Calculated properties

DFT-PBEsol run on hexagonal BaCl2 (barium chloride) [P-62m, hexagonal], -3% uniaxial strain along [0001] finished: energy relative to the unstrained cell = 3.364 meV/atom, uniaxial stress, positive in tension = -1.196 GPa
RPBE run on Cu2GaAlO4 [P-3m1] (remark: doubtful) finished: hole mass (harmonic mean over directions) = 2.104 m_e
DFT-r2SCAN run on cubic Hf-Co compound HfCo2 [Fd-3m, cubic] (remark: without LO-TO splitting) finished: highest zone-center phonon = 324 cm⁻¹
DFT (LDA) run on monoclinic HfCl4 (hafnium tetrachloride) [P2/c, monoclinic], +2.25% shear strain between [010] and [001] finished: energy relative to the unstrained cell = 0.527 meV/atom, shear stress = 0.304 GPa
rev-vdW-DF2 run on orthorhombic In2B3Sb5 [Fmm2, orthorhombic], at 0.5 GPa finished: density of states within about 0.2 eV of the Fermi level = 0.421 states/eV per atom
DFT-PBEsol run on tetragonal Y-Co-Pb compound YCoPb5 [P4/mmm, tetragonal] finished: calculated band gap = 0.0 eV
DFT-PBEsol run on karrooite (magnesium dititanate) finished: volume = 11 Å³ per atom; vs expt.: volume = 11.37 Å³/atom (diffraction)
DFT-PBEsol run on NaBS2 [P21/c], +1.5% biaxial strain in the (001) plane finished: lattice constant a = 7.335 Å, lattice constant b = 5.540 Å, lattice constant c = 10.73 Å, density = 1.613 g/cm³, mean distance to the nearest neighbour = 2.042 Å, shortest distance from B to its first shell of neighbours = 1.785 Å
PBE0@PBE run on tetragonal BaAl2HfO6 (barium aluminum hafnium oxide) [I-42m, tetragonal] finished: calculated band gap = 5.8 eV
DFT-PBE run on Cr3Si-type Nb3Pt, at 8 GPa finished: lowest optical phonon at the zone centre (negative if imaginary) = 72.07 cm⁻¹
DFT-PBEsol run on triclinic Li4GeO4 (lithium orthogermanate) [P-1, triclinic], +1% biaxial strain in the (001) plane finished: volume = 10 Å³ per atom; vs expt.: unstrained Li4GeO4 (Cmcm): volume = 9.60 Å³/atom (diffraction)
DFT-r2SCAN run on hexagonal Ir4SiPd [P-6m2, hexagonal] finished: density of states within about 0.2 eV of the Fermi level = 0.771 states/eV per atom
PET-OMat-S (machine-learned potential) run on BaSn2S3 [Cmcm] finished: formation energy = -0.6 eV per atom
PBE+D3(BJ) run on monoclinic SiO2 (silica) [C2, monoclinic] finished: calculated smallest direct gap = 5.653 eV; vs expt.: SiO2 (P42/mnm): optical gap = 8.75 eV (single crystal, 290 K, optical absorption threshold)
DFT-PBEsol run on rhombohedral CdSnS3 (cadmium tin sulfide) [R32, rhombohedral], +3% shear strain between [0001] and [11-20] (remark: doubtful: the k-mesh, or the interpolation on it, may be too coarse) finished: density of states within about 0.2 eV of the Fermi level = 0.016 states/eV per atom
DFT (LDA) run on tetragonal BaSrZr2O6 (barium strontium zirconium oxide) [P4/mmm, tetragonal] finished: calculated band gap = 3.2 eV